monoclinic MnRhB2P2 [Pm] was studied in PET-OMat-S (machine-learned potential), where its frequency of the lowest Γ-point optical mode (negative values denote imaginary frequencies) equals 157.4 cm-1. trigonal InGaSe2 [P-3m1] (under biaxial strain of +2.4% in the (0001) plane) was studied in PBE+D3(BJ), where its frequency of the lowest Γ-point optical mode (negative values denote imaginary frequencies) equals 19.86 cm-1. rhombohedral MgHgBe3S5 [R3m] was studied in PET-OMat-S (machine-learned potential), where its frequency of the lowest Γ-point optical mode (negative values denote imaginary frequencies) equals 36.20 cm-1. tetragonal NaPb [P4/mmm] was studied in DFT (PBEsol), where its frequency of the lowest Γ-point optical mode (negative values denote imaginary frequencies) equals 102.3 cm-1. rhombohedral SnSi7 [R3] (pressurized to 4.5 GPa) was studied in DFT (PBEsol), where its frequency of the lowest Γ-point optical mode (negative values denote imaginary frequencies) equals 52.79 cm-1. Within PET-MAD-S 1.6 (machine-learned potential), InGaSb2 [P3m1] (-3% biaxial strain in the (10-10) plane, other dimensions held) is found to have a frequency of the lowest Γ-point optical mode (negative values denote imaginary frequencies) of 34.89 cm-1. CdGa2O4 spinel (under biaxial strain of -1% in the (001) plane) was studied in DFT (PBEsol), where its frequency of the lowest Γ-point optical mode (negative values denote imaginary frequencies) equals 128.2 cm-1, its mean electronic dielectric constant ε_∞ equals 4.572 and its static refractive index n(0) averaged over directions equals 2.138. hexagonal ScInO3 [P6_3/mmc] was studied in DFT (r2SCAN), where its frequency of the lowest Γ-point optical mode (negative values denote imaginary frequencies) equals 72.16 cm-1. Within DFT (PBEsol), cubic BaTiO3 is found to have a frequency of the lowest Γ-point optical mode (negative values denote imaginary frequencies) of -184.1 cm-1, a mean electronic dielectric constant ε_∞ of 6.803, a static refractive index n(0) averaged over directions of 2.608 and a birefringence (n_e − n_o) of 0.000. When BaTiO3 (Pm-3m) is measured, the refractive index is 2.42 (cubic, paraelectric phase at the Curie point). When BaTiO3 (P4mm) is measured, the electronic permittivity is 5.8 (square of refractive index) and the size of the birefringence is 0.07 (single crystal). Within EAM (force field), rhombohedral Mo3TaCo12 [R-3m] is found to have a frequency of the lowest Γ-point optical mode (negative values denote imaginary frequencies) of -48.26 cm-1. Si5Ge3Sn2 [R3m] was studied in MACE-MPA-0 (machine-learned potential), where its frequency of the lowest Γ-point optical mode (negative values denote imaginary frequencies) equals 40.15 cm-1. Within MACE-MPA-0 (machine-learned potential), trigonal MgZn3S2Se2 [P3m1] (ε = -2.25% along [0001], all other strain components zero) is found to have a frequency of the lowest Γ-point optical mode (negative values denote imaginary frequencies) of 42.90 cm-1. Within revPBE+D3(BJ), anti-CdCl2-type Cs2O (under biaxial strain of -2.25% in the (0001) plane) is found to have a frequency of the lowest Γ-point optical mode (negative values denote imaginary frequencies) of 51.23 cm-1. Cu2O [R-3m] (+2.4% uniaxial strain along [1-100], other dimensions held) was studied in PET-OMAD-S (machine-learned potential) (remark: doubtful: it relaxed to a cell whose proportions differ from the given one's by over 8%), where its frequency of the lowest Γ-point optical mode (negative values denote imaginary frequencies) equals 95.24 cm-1. trigonal Cd4Hg2S3Se3 [P3m1] was studied in PET-OMat-S (machine-learned potential), where its frequency of the lowest Γ-point optical mode (negative values denote imaginary frequencies) equals 18.53 cm-1. Within DFT (PBEsol), rhombohedral CdGeO3 [R-3c] (under biaxial strain of +1% in the (0001) plane) is found to have a frequency of the lowest Γ-point optical mode (negative values denote imaginary frequencies) of 64.75 cm-1. Within EAM (force field), trigonal Fe2Co3Ni [P3m1] is found to have a frequency of the lowest Γ-point optical mode (negative values denote imaginary frequencies) of 56.91 cm-1. A sheet of ZrAsBr (+4% biaxial strain in its plane) was studied in DFT (PBEsol), where its frequency of the lowest Γ-point optical mode (negative values denote imaginary frequencies) equals 85.72 cm-1. Within SevenNet-0 (machine-learned potential), rhombohedral TiMoCN [R3m] is found to have a frequency of the lowest Γ-point optical mode (negative values denote imaginary frequencies) of 45.36 cm-1. Within DFT (PBEsol), orthorhombic CaRuO3 [Cmcm] is found to have a frequency of the lowest Γ-point optical mode (negative values denote imaginary frequencies) of 90.41 cm-1. Within PET-OMat-S+D3(BJ) (machine-learned potential), cubic Mg3As2 [Pn-3m] ((001) in-plane biaxial strain of +2.4%, no out-of-plane cell relaxation) is found to have a frequency of the lowest Γ-point optical mode (negative values denote imaginary frequencies) of -53.59 cm-1. tetragonal Ti2PdZn [P4/mmm] (under biaxial strain of +1% in the (001) plane) was studied in DFT (PBEsol), where its frequency of the lowest Γ-point optical mode (negative values denote imaginary frequencies) equals 126.9 cm-1. Within DFT (PBEsol), C15 ScAl2 [Fd-3m] ((001) in-plane biaxial strain of +4.5%, no out-of-plane cell relaxation) is found to have a frequency of the lowest Γ-point optical mode (negative values denote imaginary frequencies) of 133.7 cm-1. hcp Ir [P63/mmc] (at 15 GPa) was studied in PET-OMat-S (machine-learned potential), where its frequency of the lowest Γ-point optical mode (negative values denote imaginary frequencies) equals 118.9 cm-1. Within PET-OMat-S (machine-learned potential), Nb3Mo3RhAl [Pmm2] is found to have a frequency of the lowest Γ-point optical mode (negative values denote imaginary frequencies) of 120.9 cm-1. Within DFT (PBEsol), Cs2HgSe2 [Pbam] is found to have a frequency of the lowest Γ-point optical mode (negative values denote imaginary frequencies) of 27.66 cm-1, a mean electronic dielectric constant ε_∞ of 4.284 and a static refractive index n(0) averaged over directions of 2.070. vacancy-ordered double perovskite Rb2PtCl6 (fixed Cs2PtCl6 cell) was studied in DFT (PBEsol), where its frequency of the lowest Γ-point optical mode (negative values denote imaginary frequencies) equals 29.74 cm-1, its mean electronic dielectric constant ε_∞ equals 3.052, its static refractive index n(0) averaged over directions equals 1.747 and its birefringence (n_e − n_o) equals 0.000. In experiments on unstrained Rb2PtCl6 (Fm-3m), the refractive index is 1.817 (powder, at 589 nm, grain immersion in white light). A nanosheet of MoSe2 (uniaxial ΔL/L_0 = +2% along the in-plane direction orthogonal to a shortest lattice vector) was studied in GFN1-xTB (tight binding), where its frequency of the lowest Γ-point optical mode (negative values denote imaginary frequencies) equals 136.7 cm-1. cubic TaWMoRu [F-43m] was studied in MACE-MPA-0 (machine-learned potential), where its frequency of the lowest Γ-point optical mode (negative values denote imaginary frequencies) equals 125.2 cm-1. Mg2STe [P3m1] was studied in DFT (PBEsol), where its frequency of the lowest Γ-point optical mode (negative values denote imaginary frequencies) equals 59.80 cm-1. Within DFT (PBEsol), tetragonal Al3PAs2 [I-4m2] is found to have a frequency of the lowest Γ-point optical mode (negative values denote imaginary frequencies) of 88.48 cm-1, a mean electronic dielectric constant ε_∞ of 9.149 and a static refractive index n(0) averaged over directions of 3.025. hexagonal WP [P-6m2] was studied in PET-MAD-S 1.6 (machine-learned potential), where its frequency of the lowest Γ-point optical mode (negative values denote imaginary frequencies) equals 327.3 cm-1.